Relaxed structures from a DFT study of Na on Si's site in Si2CN4 (Aea2)

They can include metastable forms and reference structures, such as a clean host or a free molecule. Learned potentials proposed many of the starting structures, and made any amorphous part.

A periodic cell (C24N96NaSi47, charge -1), relaxed in r2SCAN:
168
Lattice="0 -13.9259 0 0 0 -14.5487 10.9346 -6.963 -7.2743" pbc="T T T"
N 10.131 -16.754 -20.979
Na 10.877 -18.968 -20.796
Si 7.729 -17.873 -19.395
Si 10.365 -16.481 -19.377
Si 8.737 -9.593 -19.431
N 8.316 -5.564 -19.284
C 8.276 -6.773 -19.229
C 10.863 -13.694 -19.059
N 8.28 -7.978 -19.14
N 10.758 -14.883 -18.878
N 7.56 -10.633 -18.677
N 10.252 -9.886 -18.652
N 6.176 -17.697 -18.635
N 8.856 -16.89 -18.55
Si 7.701 -11.038 -17.002
Si 4.881 -9.864 -16.966
Si 6.054 -4.214 -16.975
Si 8.713 -16.644 -16.872
Si 10.398 -9.647 -16.947
N 8.132 -12.661 -16.806
C 5.492 -7.046 -16.788
N 5.812 -5.879 -16.794
C 10.906 -20.77 -16.689
C 8.212 -13.855 -16.661
N 5.186 -8.21 -16.744
N 10.775 -8.043 -16.575
N 8.298 -15.044 -16.461
N 7.526 -17.702 -16.178
N 10.244 -17.013 -16.156
N 6.169 -10.764 -16.245
N 3.374 -10.294 -16.225
N 8.883 -10.058 -16.214
N 4.768 -3.352 -16.216
Si 4.938 -16.815 -14.568
Si 5.994 -11.135 -14.567
Si 7.684 -18.087 -14.508
Si 10.421 -16.761 -14.469
Si 3.191 -9.905 -14.524
Si 8.733 -9.802 -14.513
Si 2.172 -4.227 -14.491
N 5.3 -15.17 -14.41
C 5.461 -13.973 -14.393
N 2.913 -8.193 -14.397
N 5.626 -12.779 -14.333
C 2.636 -7.032 -14.258
N 8.055 -5.796 -14.267
N 8.372 -8.186 -14.157
C 8.213 -6.991 -14.245
N 10.821 -15.154 -14.106
N 2.359 -5.854 -14.07
N 6.164 -17.734 -13.771
N 2.098 -10.871 -13.773
N 7.523 -10.816 -13.816
N 10.253 -10.212 -13.798
N 4.812 -10.135 -13.832
N 0.707 -3.559 -13.813
N 3.435 -3.245 -13.806
N 8.901 -17.135 -13.735
Si 3.279 -2.752 -12.155
Si 7.653 -11.197 -12.143
Si 2.164 -11.031 -12.143
Si 10.451 -9.954 -12.11
Si 4.94 -9.807 -12.149
Si 5.977 -4.161 -12.096
Si 0.491 -3.937 -12.142
Si 8.767 -16.828 -12.044
N 2.991 -15.023 -12.002
C 2.663 -13.862 -11.875
N 7.968 -12.841 -11.901
N 5.338 -8.178 -11.867
C 5.449 -6.978 -11.884
N 0.017 -5.531 -11.893
C 8.234 -14.016 -11.832
N 10.925 -8.362 -11.771
N 5.559 -5.775 -11.837
N 8.502 -15.187 -11.706
N 2.312 -12.718 -11.707
N 6.162 -10.777 -11.375
N 0.643 -10.578 -11.372
N 8.911 -10.271 -11.408
N 2.02 -3.65 -11.386
N 4.772 -3.157 -11.366
N 7.495 -17.758 -11.334
N 10.257 -17.317 -11.33
N 3.446 -10.149 -11.35
Si 8.784 -9.847 -9.758
Si 7.637 -18.125 -9.653
Si 4.921 -16.725 -9.686
Si 6.008 -11.085 -9.683
Si 0.508 -10.978 -9.713
Si 3.286 -9.744 -9.699
Si 2.176 -4.089 -9.736
Si 10.458 -17.095 -9.619
N 8.533 -8.182 -9.575
N 0.095 -12.612 -9.468
C 8.194 -7.024 -9.523
C 2.725 -6.919 -9.521
N 2.496 -5.734 -9.539
N 5.24 -15.085 -9.437
C 5.462 -13.901 -9.432
N 5.677 -12.716 -9.366
N 2.955 -8.101 -9.449
N 7.861 -5.868 -9.424
N 7.524 -10.689 -8.957
N 10.274 -10.316 -8.996
N 0.669 -3.716 -8.975
N 6.137 -17.682 -8.918
N 8.916 -17.246 -8.9
N 2.034 -10.672 -8.945
N 4.794 -10.113 -8.932
N 3.408 -3.176 -8.937
N 10.89 -7.894 -7.581
N 8.176 -14.949 -7.461
Si 10.475 -9.598 -7.425
Si 8.738 -16.581 -7.28
Si 2.21 -11.119 -7.299
Si 7.755 -10.981 -7.276
Si 4.948 -9.751 -7.257
Si 0.523 -4.177 -7.324
Si 3.228 -2.84 -7.258
C 8.2 -13.767 -7.222
N 0.152 -5.815 -7.157
Si 6.004 -4.077 -7.229
C 2.7 -13.956 -7.078
N 2.601 -12.757 -7.13
N 2.795 -15.156 -6.973
N 8.225 -12.575 -6.963
N 5.241 -8.098 -6.994
C 0.018 -7.005 -7.024
C 5.48 -6.913 -6.995
N 5.725 -5.731 -6.936
N 8.944 -9.885 -6.587
N 7.47 -17.502 -6.498
N 0.706 -10.811 -6.499
N 6.218 -10.672 -6.525
N 3.444 -10.194 -6.516
N 2.03 -3.854 -6.535
N 4.737 -3.167 -6.492
Si 6.067 -11.109 -4.869
Si 2.21 -4.3 -4.879
Si 4.901 -16.765 -4.809
Si 0.554 -11.273 -4.841
Si 3.258 -9.918 -4.828
N 0.207 -12.93 -4.717
N 5.815 -12.783 -4.676
N 2.664 -5.916 -4.713
C 5.493 -13.946 -4.615
C 2.743 -7.117 -4.638
C 0.091 -0.2 -4.633
N 5.173 -15.111 -4.507
N 2.83 -8.312 -4.513
N 2.076 -10.938 -4.085
N 4.782 -10.25 -4.096
N 0.68 -4.054 -4.106
N 3.4 -3.324 -4.087
Si 2.303 -11.421 -2.43
Si 0.517 -4.447 -2.419
Si 3.234 -3.058 -2.399
N 2.933 -12.98 -2.294
C 2.865 -14.183 -2.208
C 0.17 -7.343 -2.151
N 0.178 -6.123 -2.188
N 2.804 -15.377 -2.067
N 0.178 -8.56 -2.078
N 0.622 -11.494 -1.883
N 2.038 -4.06 -1.665
N 0.042 -12.599 -1.244
C 0.102 -13.777 -0.897

A periodic cell (C24N96NaSi47, charge +1, atomic moments summing to 1.4 μB), relaxed in r2SCAN:
168
Lattice="0 -13.9259 0 0 0 -14.5487 10.9346 -6.963 -7.2743" pbc="T T T"
N 10.181 -16.908 -20.969
Na 10.637 -19.205 -20.462
Si 7.726 -17.87 -19.388
Si 10.373 -16.49 -19.372
Si 8.717 -9.592 -19.42
N 8.344 -5.557 -19.277
C 8.265 -6.769 -19.22
C 10.874 -13.683 -19.131
N 8.262 -7.973 -19.145
N 10.785 -14.88 -18.997
N 7.541 -10.633 -18.681
N 10.238 -9.877 -18.651
N 6.179 -17.699 -18.637
N 8.864 -16.877 -18.562
Si 7.69 -11.049 -17.007
Si 4.899 -9.84 -16.989
Si 6.061 -4.21 -16.979
Si 8.718 -16.643 -16.871
Si 10.387 -9.663 -16.937
N 8.109 -12.672 -16.822
C 5.495 -7.037 -16.785
N 5.816 -5.875 -16.807
C 10.903 -20.795 -16.706
C 8.215 -13.861 -16.667
N 5.183 -8.2 -16.715
N 8.323 -15.047 -16.455
N 10.762 -8.06 -16.546
N 6.15 -10.772 -16.25
N 7.531 -17.702 -16.184
N 10.245 -17.035 -16.156
N 3.368 -10.254 -16.238
N 8.869 -10.071 -16.216
N 4.773 -3.356 -16.216
Si 4.96 -16.825 -14.568
Si 5.975 -11.16 -14.581
Si 3.219 -9.786 -14.577
Si 7.695 -18.103 -14.513
Si 10.428 -16.772 -14.468
Si 8.717 -9.815 -14.517
Si 2.17 -4.166 -14.496
N 5.337 -15.185 -14.407
C 5.466 -13.986 -14.392
N 2.896 -8.132 -14.399
N 5.585 -12.787 -14.331
C 2.617 -6.967 -14.256
C 8.22 -7.005 -14.252
N 8.075 -5.809 -14.287
N 8.367 -8.2 -14.153
N 10.848 -15.176 -14.107
N 2.335 -5.802 -14.065
N 6.17 -17.759 -13.773
N 7.486 -10.814 -13.819
N 2.028 -10.737 -13.811
N 4.744 -10.186 -13.828
N 10.235 -10.243 -13.806
N 0.709 -3.505 -13.806
N 3.445 -3.224 -13.808
N 8.908 -17.147 -13.733
Si 7.633 -11.21 -12.149
Si 2.127 -11.009 -12.127
Si 10.434 -9.967 -12.126
Si 4.922 -9.824 -12.141
Si 5.995 -4.176 -12.095
Si 0.488 -3.914 -12.133
Si 3.299 -2.763 -12.149
Si 8.772 -16.828 -12.049
N 3.021 -15.013 -11.998
C 2.658 -13.864 -12.008
N 2.241 -12.722 -12.001
N 7.945 -12.857 -11.915
N 5.287 -8.19 -11.916
C 5.446 -6.994 -11.9
N 0.021 -5.517 -11.934
C 8.24 -14.023 -11.837
N 10.889 -8.366 -11.799
N 5.6 -5.799 -11.829
N 8.541 -15.186 -11.699
N 6.142 -10.786 -11.378
N 0.641 -10.576 -11.362
N 8.896 -10.287 -11.414
N 3.425 -10.183 -11.354
N 2.019 -3.631 -11.39
N 4.783 -3.174 -11.368
N 7.51 -17.759 -11.332
N 10.277 -17.316 -11.315
Si 8.757 -9.847 -9.774
Si 7.647 -18.118 -9.653
Si 4.933 -16.738 -9.684
Si 5.989 -11.096 -9.682
Si 0.506 -11 -9.698
Si 3.265 -9.754 -9.694
Si 2.18 -4.093 -9.74
Si 10.436 -16.999 -9.634
N 0.108 -12.643 -9.558
N 8.516 -8.184 -9.578
N 2.506 -5.742 -9.574
N 2.904 -8.119 -9.481
C 8.207 -7.017 -9.522
C 2.706 -6.93 -9.55
N 5.28 -15.102 -9.446
C 5.463 -13.911 -9.433
N 5.642 -12.719 -9.362
N 7.93 -5.849 -9.406
N 7.511 -10.695 -8.962
N 10.265 -10.288 -9.003
N 0.667 -3.733 -8.983
N 6.149 -17.699 -8.918
N 8.92 -17.205 -8.905
N 2.033 -10.706 -8.944
N 4.781 -10.104 -8.943
N 3.416 -3.186 -8.945
N 10.878 -7.843 -7.684
N 8.332 -14.942 -7.354
Si 10.439 -9.642 -7.422
Si 8.774 -16.602 -7.269
Si 2.214 -11.145 -7.292
Si 7.733 -10.975 -7.279
Si 4.93 -9.74 -7.265
Si 0.521 -4.196 -7.33
Si 3.237 -2.854 -7.263
C 8.277 -13.753 -7.164
N 0.167 -5.837 -7.162
Si 6.021 -4.089 -7.229
C 2.713 -13.973 -7.064
N 2.61 -12.772 -7.101
N 2.812 -15.171 -6.971
N 5.214 -8.091 -6.996
C 0.036 -7.026 -7.026
C 5.494 -6.916 -6.987
N 8.234 -12.555 -6.949
N 5.785 -5.745 -6.918
N 8.927 -9.861 -6.588
N 7.495 -17.499 -6.496
N 0.702 -10.841 -6.498
N 6.202 -10.664 -6.535
N 3.431 -10.194 -6.516
N 2.03 -3.865 -6.545
N 4.748 -3.186 -6.497
Si 6.049 -11.111 -4.881
Si 2.211 -4.301 -4.889
Si 4.907 -16.765 -4.819
Si 0.555 -11.293 -4.846
Si 3.245 -9.903 -4.835
N 5.784 -12.777 -4.681
N 2.651 -5.918 -4.696
C 5.482 -13.945 -4.624
N 0.205 -12.931 -4.619
C 2.719 -7.119 -4.626
C 0.072 -0.206 -4.611
N 5.178 -15.113 -4.514
N 2.787 -8.317 -4.495
N 2.077 -10.958 -4.081
N 4.77 -10.236 -4.105
N 0.681 -4.04 -4.109
N 3.406 -3.328 -4.094
Si 2.358 -11.417 -2.45
Si 0.524 -4.411 -2.429
Si 3.251 -3.059 -2.413
C 2.879 -14.176 -2.181
N 2.926 -12.964 -2.194
N 0.178 -6.085 -2.165
N 2.82 -15.369 -2.089
C 0.179 -7.297 -2.127
N 0.201 -8.518 -2.041
N 0.629 -11.459 -1.805
N 2.035 -4.028 -1.663
N 0.017 -12.495 -1.225
C 0.14 -13.712 -0.899

A periodic cell (C24N96NaSi47, charge +3), relaxed in r2SCAN with forces of up to 0.10 eV/Å left:
168
Lattice="0 -13.9259 0 0 0 -14.5487 10.9346 -6.963 -7.2743" pbc="T T T"
N 10.386 -17.012 -21.246
Si 7.733 -18.026 -19.413
Si 10.563 -16.842 -19.386
Si 8.775 -9.721 -19.338
N 8.197 -5.745 -19.312
C 8.3 -6.929 -19.056
N 8.446 -8.106 -18.844
N 6.199 -17.75 -18.659
N 8.981 -17.087 -18.704
N 7.527 -10.729 -18.696
N 10.273 -10.214 -18.638
Si 8.759 -16.78 -16.994
Si 7.707 -11.161 -17.03
Si 4.967 -9.872 -17.027
Si 10.469 -9.898 -16.951
Si 6.021 -4.164 -16.98
C 8.177 -13.989 -16.802
N 8.025 -12.795 -16.818
N 8.312 -15.185 -16.735
N 10.905 -8.283 -16.678
N 5.612 -5.893 -16.714
C 10.883 -7.078 -16.636
N 10.85 -19.797 -16.544
C 5.345 -7.019 -16.444
N 7.553 -17.811 -16.258
N 6.186 -10.787 -16.264
N 8.921 -10.223 -16.251
N 10.252 -17.126 -16.219
N 3.451 -10.077 -16.212
N 5.043 -8.218 -16.167
N 4.813 -3.2 -16.216
Si 3.923 -9.079 -14.901
N 0.527 -10.416 -14.665
Si 7.719 -18.146 -14.559
Si 6.025 -11.162 -14.568
Si 8.746 -9.848 -14.581
Si 2.17 -3.974 -14.582
Si 5.002 -16.79 -14.516
Si 10.415 -16.755 -14.537
N 8.286 -8.237 -14.354
N 2.373 -5.665 -14.421
N 5.413 -15.163 -14.263
N 10.765 -15.131 -14.298
C 5.471 -13.959 -14.3
N 5.515 -12.747 -14.283
C 8.217 -7.034 -14.346
C 2.627 -6.824 -14.332
N 8.124 -5.832 -14.289
N 2.852 -8.027 -14.2
N 0.054 -0.777 -14.089
N 4.851 -10.063 -13.87
N 6.181 -17.837 -13.811
N 8.891 -17.126 -13.808
N 7.546 -10.839 -13.827
N 10.269 -10.142 -13.827
N 0.691 -3.581 -13.794
N 3.472 -3.211 -13.781
C 0.816 -13.815 -13.647
N 1.476 -12.855 -13.275
Si 8.693 -16.73 -12.151
Si 10.392 -9.689 -12.175
Si 0.524 -4.2 -12.177
Si 7.687 -11.117 -12.128
Si 4.812 -9.947 -12.143
N 0.102 -5.862 -12.145
Si 6.05 -4.335 -12.132
Si 3.301 -3.034 -12.081
N 10.658 -8.029 -11.997
C 0.101 -7.064 -12.047
C 10.864 -20.776 -11.873
N 8.238 -15.133 -11.877
C 8.178 -13.926 -11.88
Si 2.081 -11.851 -11.881
N 0.107 -8.276 -11.93
N 5.775 -5.997 -11.894
N 8.117 -12.723 -11.813
N 4.975 -8.283 -11.767
C 5.378 -7.144 -11.849
N 2.921 -15.359 -11.7
N 3.31 -10.581 -11.508
N 7.547 -17.783 -11.392
N 0.642 -11.037 -11.353
N 6.138 -10.808 -11.404
N 8.893 -10.093 -11.388
N 2.056 -4.014 -11.393
N 4.812 -3.405 -11.367
N 10.233 -16.971 -11.347
C 2.754 -14.261 -11.264
N 2.575 -13.121 -10.854
Si 3.175 -10.039 -9.809
Si 7.721 -17.99 -9.708
Si 4.945 -16.841 -9.721
Si 10.293 -16.409 -9.74
Si 6.035 -11.175 -9.71
Si 8.716 -9.634 -9.741
N 2.776 -8.394 -9.698
Si 2.227 -4.36 -9.694
Si 0.448 -11.266 -9.62
N 8.206 -7.999 -9.637
C 2.68 -7.197 -9.587
N 5.269 -15.182 -9.54
N 10.725 -14.814 -9.491
C 5.567 -14.01 -9.495
C 10.855 -13.606 -9.457
C 8.254 -6.807 -9.536
N 5.886 -12.844 -9.403
N 2.58 -5.998 -9.434
N 8.338 -5.61 -9.284
N 6.199 -17.751 -8.951
N 8.815 -16.841 -8.987
N 7.529 -10.612 -8.964
N 4.705 -10.308 -9.004
N 3.449 -3.349 -8.963
N 1.984 -10.913 -8.916
N 10.261 -9.756 -8.917
N 0.72 -3.948 -8.941
Si 4.865 -9.802 -7.353
Si 8.706 -16.515 -7.316
Si 7.739 -10.885 -7.281
Si 6.078 -4.181 -7.282
Si 3.303 -2.89 -7.306
Si 2.181 -11.188 -7.222
Si 10.486 -9.418 -7.206
N 5.143 -8.119 -7.247
Si 0.562 -4.194 -7.237
N 3.008 -15.163 -7.118
C 5.529 -6.984 -7.144
C 2.768 -13.984 -7.029
C 8.341 -13.701 -6.965
N 8.217 -12.505 -6.967
C 0.015 -6.979 -6.971
Na 9.003 -6.161 -7.044
N 5.967 -5.855 -6.997
N 8.488 -14.91 -6.896
N 2.538 -12.806 -6.878
N 0.194 -5.793 -6.85
N 6.183 -10.627 -6.567
N 7.62 -17.628 -6.55
N 0.686 -10.75 -6.461
N 3.402 -10.18 -6.493
N 8.913 -9.803 -6.519
N 2.075 -3.792 -6.498
N 4.826 -3.269 -6.533
Si 4.992 -16.731 -4.879
Si 6.016 -11.073 -4.921
Si 0.514 -11.036 -4.771
Si 3.234 -9.72 -4.83
Si 2.215 -4.059 -4.804
N 5.462 -15.113 -4.681
C 5.524 -13.905 -4.711
N 5.592 -12.697 -4.691
N 2.937 -8.071 -4.607
C 2.727 -6.88 -4.563
N 0.116 -12.632 -4.407
N 2.534 -5.693 -4.44
N 4.812 -10.065 -4.138
N 0.713 -3.588 -4.083
N 3.476 -3.086 -4.097
N 2 -10.627 -3.953
Si 0.507 -3.837 -2.401
Si 3.34 -2.662 -2.433
Si 2.146 -10.99 -2.261
N 3.099 -14.91 -2.18
C 2.686 -13.778 -2.093
N 0.048 -5.453 -2.083
N 2.265 -12.643 -1.952
N 2.044 -3.529 -1.676
N 0.596 -10.339 -1.434

A periodic cell (C24N96NaSi47, charge -2, atomic moments summing to 0.7 μB), relaxed in r2SCAN:
168
Lattice="0 -13.9259 0 0 0 -14.5487 10.9346 -6.963 -7.2743" pbc="T T T"
N 10.887 -8.187 -21.729
N 10.19 -16.897 -21.025
C 10.886 -7.361 -20.767
N 10.896 -20.42 -19.95
Si 7.661 -18.089 -19.4
Si 10.359 -16.708 -19.407
Si 8.732 -9.787 -19.426
C 8.118 -6.999 -19.159
N 8.276 -8.196 -19.112
N 7.888 -5.819 -19.135
C 10.892 -13.917 -19.001
N 10.632 -15.086 -18.877
N 7.541 -10.798 -18.671
N 10.247 -10.128 -18.668
N 8.872 -17.171 -18.601
Si 8.712 -16.784 -16.953
Si 7.694 -11.139 -16.995
Si 4.939 -9.822 -16.988
Si 10.397 -9.745 -16.999
Si 5.988 -4.178 -16.977
N 8.274 -15.165 -16.656
C 8.188 -13.964 -16.722
N 8.096 -12.759 -16.722
N 5.338 -8.201 -16.688
N 10.731 -8.117 -16.729
C 5.468 -7.003 -16.739
N 5.598 -5.804 -16.724
N 3.424 -10.181 -16.268
N 7.495 -17.76 -16.205
N 10.237 -17.107 -16.209
N 6.169 -10.796 -16.25
N 8.891 -10.146 -16.24
N 4.765 -3.22 -16.225
Si 4.916 -16.773 -14.557
Si 6.011 -11.136 -14.571
Si 3.24 -9.844 -14.596
Si 8.736 -9.792 -14.564
Si 7.656 -18.083 -14.529
Si 10.395 -16.748 -14.541
Na 0.139 -11.994 -14.5
Si 2.193 -4.207 -14.547
N 5.279 -15.142 -14.299
N 10.742 -15.108 -14.286
C 5.466 -13.952 -14.323
C 10.923 -13.918 -14.335
N 5.663 -12.763 -14.283
N 2.813 -8.233 -14.293
N 8.352 -8.17 -14.293
C 2.703 -7.031 -14.315
C 8.19 -6.976 -14.296
N 2.615 -5.828 -14.269
N 8.023 -5.783 -14.234
N 6.138 -17.723 -13.793
N 8.875 -17.109 -13.8
N 2.184 -10.906 -13.782
N 7.52 -10.762 -13.816
N 4.784 -10.17 -13.832
N 10.246 -10.145 -13.807
N 0.676 -3.875 -13.809
N 3.406 -3.209 -13.808
Si 4.932 -9.777 -12.153
Si 8.743 -16.75 -12.116
Si 2.201 -11.09 -12.085
Si 7.675 -11.105 -12.135
Si 10.417 -9.793 -12.125
Si 0.528 -4.16 -12.124
Si 5.99 -4.131 -12.113
Si 3.253 -2.787 -12.146
N 5.348 -8.148 -11.951
N 2.911 -15.073 -11.931
N 8.328 -15.121 -11.878
C 2.787 -13.874 -11.858
C 8.187 -13.926 -11.894
N 8.039 -12.728 -11.857
N 10.822 -8.181 -11.857
C 5.47 -6.949 -11.919
N 0.218 -5.772 -11.766
N 5.595 -5.752 -11.833
N 2.724 -12.675 -11.716
N 7.507 -17.71 -11.372
N 10.251 -17.095 -11.401
N 0.703 -10.664 -11.365
N 6.156 -10.739 -11.395
N 3.433 -10.078 -11.368
N 8.893 -10.138 -11.392
N 2.039 -3.737 -11.378
N 4.769 -3.153 -11.382
Si 7.674 -18.064 -9.688
Si 10.474 -16.889 -9.667
Si 4.932 -16.721 -9.706
Si 0.54 -11.069 -9.713
Si 6.008 -11.084 -9.715
Si 8.76 -9.795 -9.707
Si 3.284 -9.735 -9.699
Si 2.198 -4.099 -9.709
N 5.263 -15.085 -9.461
C 0.002 -13.889 -9.49
C 5.456 -13.897 -9.474
N 8.396 -8.164 -9.467
C 8.189 -6.977 -9.48
C 2.757 -6.913 -9.451
N 10.827 -15.223 -9.403
N 0.212 -12.705 -9.421
N 5.648 -12.708 -9.428
N 2.949 -8.101 -9.403
N 7.963 -5.793 -9.444
N 2.569 -5.723 -9.434
N 6.149 -17.677 -8.952
N 2.054 -10.689 -8.955
N 7.521 -10.741 -8.969
N 10.252 -10.217 -8.967
N 4.804 -10.11 -8.965
N 0.687 -3.736 -8.959
N 8.909 -17.155 -8.948
N 3.419 -3.144 -8.949
Si 8.756 -16.711 -7.271
N 8.076 -15.125 -7.251
Si 2.208 -11.07 -7.287
Si 7.7 -11.11 -7.292
Si 4.969 -9.763 -7.29
Si 10.442 -9.779 -7.299
Si 0.532 -4.131 -7.293
Si 6.003 -4.115 -7.273
Si 3.262 -2.795 -7.27
C 2.736 -13.9 -7.055
C 8.088 -13.928 -7.15
N 2.599 -12.704 -7.054
C 5.471 -6.941 -7.058
N 0.167 -5.761 -7.056
N 2.876 -15.098 -7.001
N 8.077 -12.723 -7.003
N 5.357 -8.142 -7.012
N 5.577 -5.742 -7.049
N 3.451 -10.116 -6.559
N 7.509 -17.712 -6.521
N 0.698 -10.727 -6.529
N 6.176 -10.747 -6.548
N 8.906 -10.142 -6.545
N 2.044 -3.775 -6.535
N 4.774 -3.156 -6.519
Si 6.024 -11.119 -4.876
Si 3.298 -9.805 -4.875
Si 2.196 -4.166 -4.862
Si 4.922 -16.752 -4.835
Si 0.551 -11.102 -4.84
N 0.156 -12.749 -4.673
C 5.452 -13.934 -4.62
N 5.629 -12.742 -4.633
N 2.925 -8.176 -4.588
C 2.755 -6.985 -4.639
N 2.59 -5.791 -4.635
C 0.021 -0.017 -4.649
N 5.266 -15.123 -4.547
N 2.119 -10.814 -4.186
N 6.138 -17.715 -4.095
N 4.821 -10.139 -4.126
N 0.679 -3.836 -4.113
N 3.406 -3.205 -4.099
Si 2.196 -11.183 -2.477
Si 0.519 -4.238 -2.435
Si 3.236 -2.869 -2.414
N 2.795 -12.784 -2.3
C 2.813 -13.983 -2.234
C 0.025 -7.069 -2.188
N 0.152 -5.861 -2.202
N 2.858 -15.189 -2.117
N 0.688 -10.984 -1.881
N 2.042 -3.879 -1.684

A periodic cell (C24N96NaSi47, atomic moments summing to 0.7 μB), relaxed in r2SCAN:
168
Lattice="0 -13.9259 0 0 0 -14.5487 10.9346 -6.963 -7.2743" pbc="T T T"
N 10.188 -16.877 -20.966
Na 10.705 -19.196 -20.566
Si 7.733 -17.873 -19.391
Si 10.37 -16.487 -19.369
Si 8.722 -9.591 -19.43
N 8.351 -5.556 -19.279
C 8.278 -6.768 -19.22
C 10.876 -13.684 -19.104
N 8.271 -7.971 -19.134
N 10.776 -14.879 -18.956
N 7.545 -10.629 -18.677
N 6.181 -17.701 -18.638
N 8.86 -16.876 -18.557
N 10.238 -9.881 -18.648
Si 7.687 -11.039 -17.004
Si 4.883 -9.846 -16.986
Si 6.055 -4.207 -16.976
Si 8.714 -16.639 -16.871
Si 10.387 -9.657 -16.939
N 8.107 -12.664 -16.812
C 5.491 -7.036 -16.783
N 5.815 -5.873 -16.793
C 10.907 -20.786 -16.7
C 8.211 -13.855 -16.663
N 5.178 -8.2 -16.726
N 10.761 -8.052 -16.554
N 8.316 -15.042 -16.455
N 7.527 -17.697 -16.183
N 10.241 -17.027 -16.153
N 6.15 -10.758 -16.247
N 3.361 -10.257 -16.241
N 8.87 -10.064 -16.213
N 4.767 -3.344 -16.219
Si 4.95 -16.814 -14.571
Si 5.973 -11.146 -14.578
Si 3.209 -9.788 -14.585
Si 7.687 -18.09 -14.511
Si 10.423 -16.765 -14.465
Si 8.72 -9.803 -14.514
Si 2.158 -4.159 -14.496
N 5.328 -15.173 -14.407
C 5.463 -13.975 -14.392
N 2.891 -8.131 -14.399
N 5.594 -12.777 -14.328
C 2.619 -6.964 -14.257
N 8.057 -5.797 -14.281
N 8.375 -8.186 -14.155
C 8.216 -6.992 -14.25
N 10.832 -15.162 -14.113
N 2.351 -5.796 -14.064
N 6.164 -17.742 -13.772
N 7.485 -10.796 -13.816
N 2.033 -10.731 -13.79
N 4.739 -10.179 -13.826
N 10.236 -10.231 -13.801
N 0.698 -3.516 -13.81
N 3.438 -3.215 -13.807
N 8.901 -17.137 -13.737
Si 3.293 -2.752 -12.15
Si 7.633 -11.195 -12.146
Si 2.134 -10.994 -12.111
Si 10.438 -9.959 -12.114
Si 4.921 -9.809 -12.142
Si 5.991 -4.162 -12.095
Si 0.486 -3.913 -12.143
Si 8.771 -16.82 -12.049
N 3.02 -15.004 -11.988
C 2.673 -13.85 -11.987
N 2.283 -12.7 -11.957
N 7.934 -12.842 -11.915
N 5.291 -8.176 -11.92
C 5.441 -6.979 -11.905
N 0.035 -5.52 -11.914
C 8.22 -14.012 -11.844
N 10.902 -8.363 -11.782
N 5.585 -5.783 -11.836
N 8.504 -15.178 -11.718
N 6.14 -10.77 -11.376
N 0.64 -10.572 -11.354
N 8.897 -10.279 -11.412
N 2.017 -3.623 -11.387
N 4.779 -3.162 -11.364
N 7.504 -17.751 -11.333
N 10.265 -17.304 -11.334
N 3.427 -10.155 -11.342
Si 8.769 -9.849 -9.764
Si 7.651 -18.122 -9.654
Si 4.934 -16.729 -9.681
Si 5.993 -11.084 -9.681
Si 0.506 -10.99 -9.692
Si 3.272 -9.738 -9.683
Si 2.178 -4.081 -9.738
Si 10.469 -17.079 -9.629
N 8.506 -8.188 -9.583
N 2.505 -5.728 -9.569
N 0.116 -12.633 -9.531
N 2.915 -8.102 -9.458
C 8.199 -7.022 -9.526
C 2.711 -6.916 -9.537
N 5.272 -15.093 -9.437
C 5.456 -13.902 -9.434
N 5.63 -12.709 -9.375
N 7.902 -5.857 -9.42
N 7.514 -10.699 -8.961
N 10.264 -10.296 -8.995
N 0.668 -3.722 -8.977
N 6.15 -17.688 -8.917
N 8.932 -17.235 -8.904
N 2.035 -10.691 -8.942
N 4.787 -10.095 -8.936
N 3.416 -3.175 -8.939
N 10.867 -7.862 -7.571
N 8.312 -14.954 -7.384
Si 10.452 -9.571 -7.426
Si 8.787 -16.609 -7.279
Si 2.213 -11.129 -7.29
Si 7.746 -10.98 -7.277
Si 4.941 -9.739 -7.257
Si 0.522 -4.182 -7.324
Si 3.237 -2.846 -7.257
C 8.267 -13.766 -7.182
N 0.167 -5.823 -7.161
Si 6.026 -4.08 -7.228
C 2.714 -13.961 -7.068
N 2.611 -12.762 -7.115
N 2.814 -15.16 -6.97
N 8.226 -12.57 -6.954
N 5.23 -8.089 -6.989
C 0.029 -7.013 -7.028
C 5.499 -6.91 -6.987
N 5.775 -5.735 -6.924
N 8.928 -9.872 -6.587
N 7.498 -17.497 -6.497
N 0.703 -10.825 -6.502
N 6.208 -10.67 -6.532
N 3.437 -10.186 -6.519
N 2.029 -3.851 -6.536
N 4.75 -3.178 -6.496
Si 6.055 -11.108 -4.877
Si 2.207 -4.294 -4.879
Si 4.907 -16.765 -4.815
Si 0.549 -11.28 -4.843
Si 3.247 -9.906 -4.834
N 0.197 -12.931 -4.701
N 5.796 -12.778 -4.677
N 2.664 -5.909 -4.703
C 5.491 -13.946 -4.62
C 2.733 -7.111 -4.633
C 0.074 -0.202 -4.631
N 5.188 -15.114 -4.512
N 2.809 -8.307 -4.508
N 2.074 -10.941 -4.09
N 4.774 -10.236 -4.106
N 0.677 -4.046 -4.104
N 3.404 -3.317 -4.092
Si 2.297 -11.41 -2.439
Si 0.512 -4.424 -2.417
Si 3.238 -3.037 -2.409
C 2.882 -14.155 -2.194
N 2.958 -12.947 -2.24
N 0.185 -6.103 -2.171
N 2.818 -15.351 -2.083
N 0.18 -8.541 -2.065
C 0.172 -7.322 -2.141
N 0.627 -11.477 -1.878
N 2.033 -4.024 -1.665
N 0.097 -12.532 -1.123
C 0.092 -13.736 -0.87
